Calculated properties

InGaTe2, sheet | PBEsol+D4 (remark: doubtful) | electron affinity 3.8 eV
CsLuSe2 [R-3m] | r2SCAN | density 6.165 g/cm³ | mean distance to the nearest neighbour 3.030 Å | lattice constant a 4.166 Å | lattice constant c 25.04 Å | mean distance from Se to its 3 nearest neighbours 2.846 Å
TaNbN2 [Pmm2] | PBEsol | density of states within about 0.4 eV of the Fermi level 0.093 states/eV per atom
Mo6IrPt [Pm-3], 1 + 1 superlattice | PBEsol | density of states within about 0.4 eV of the Fermi level 1.114 states/eV per atom
Bi2Se3 (bismuth triselenide), 2D form, 2L, θ = 180°, Se atop Se | PBE+D3(BJ) | lattice constant a 4.115 Å | mean distance to the nearest neighbour 2.898 Å | height between the outermost atoms 17.62 Å | spacing of the two layers' centres 10.58 Å
Ta4NbVN6 [P-6], 1 + 1 superlattice | PBEsol | volume 11 Å³/atom
HfMoCN [P-3m1], 4 + 4 superlattice | LDA (remark: doubtful: it includes the strain energy of another functional's geometry) | formation energy -0.7 eV/atom
Cd2MgZnAs2I2 [Pm], 2 + 2 superlattice | PBEsol | volume 31 Å³/atom
SnSSe, sheet, two layers, turned 180°, Se over S | PBE+D3(BJ) | lattice constant a 3.735 Å | mean distance to the nearest neighbour 2.636 Å | height between the outermost atoms 9.847 Å | spacing of the two layers' centres 6.764 Å
TaWCN [P3m1], superlattice, 4/4 stacking | PET-OMat-S (machine-learned potential) | volume 13 Å³/atom
cubic cesium lead tribromide | PBEsol | hole mass (harmonic mean over directions) 0.137 m_e; vs measured: CsPbBr3 (Pnma): hole mass = 0.26 m_e (angle-resolved photoelectron spectroscopy)
VTiC2 [R-3m] | PBE | volume 10 Å³/atom
WSeTe, 2D form, two monolayers stacked with a 180° twist, tellurium above tungsten | rVV10 (remark: doubtful) | ionization energy 5.5 eV
Cd2AsCl [P3m1] | PBEsol | volume 29 Å³/atom
Ti2CoCu [P4/nmm] | PET-OMat-S (machine-learned potential) | formation energy -0.2 eV/atom
cubic barium fluoride [Fm-3m] | HSE06 | calculated band gap 8.5 eV; vs measured: band gap = 11.0 eV (cubic fluorite)